Simulation summary

* tetragonal barium titanium tin oxide Ba2TiSnO6 (No. 123): LAK calculated minimum direct band gap 2.563 eV
* cubic perovskite caesium germanium iodide: DFT (PBEsol) (remark: without LO-TO splitting) highest-frequency Γ mode without LO–TO splitting 73 cm-1
* tetragonal tungsten triselenide (WSe3) (No. 130): PBE0@PBE calculated minimum direct band gap 1.534 eV
* trigonal Co-Cu compound CoCu (No. 164): MACE-MPA-0 (machine-learned potential) (remark: without LO-TO splitting) highest-frequency Γ mode without LO–TO splitting 247 cm-1
* cubic titanium disulphide: SevenNet-0 (machine-learned potential) (remark: without LO-TO splitting) highest-frequency Γ mode without LO–TO splitting 345 cm-1
* NaLiTi4O6 (P-3m1): DFT-LDA calculated energy band gap 0.0 eV
* molybdenum(IV) selenide (MoSe2), isolated sheet, -1.2% in-plane uniaxial strain perpendicular to the shortest lattice vector: DFT (PBEsol) valence band maximum below the vacuum level 5.3 eV
* orthorhombic Zr-Ag-Sn compound ZrAg5Sn2 (No. 25), biaxially strained by -1% in the (100) plane: r2SCAN meta-GGA electronic density of states near the Fermi level (within about 0.2 eV) 0.438 states/eV per atom, elastic strain energy 1.831 meV per atom, mean in-plane stress σ_∥ (positive = tensile) -1.437 GPa
* beta-trilithium antimonide, biaxially strained by +2.4% in the (111) plane: DFT (PBE) V/N 18 Å³/atom [experiment: unstrained Li3Sb (Fm-3m): volume = 17.75 Å³/atom (diffraction)]
* tetragonal indium gallium aluminum phosphide InGaAl2P4 (No. 115): AM05 (remark: doubtful) average electron effective mass 0.31 m_e
* 2H-copper scandium oxide (No. 194): MACE-MPA-0 (machine-learned potential) bulk modulus 139 GPa
* monoclinic scandium orthoniobate (ScNbO4) (No. 4): DFT (PBE) (remark: doubtful) direction-averaged hole mass m_h (harmonic mean) 1.720 m_e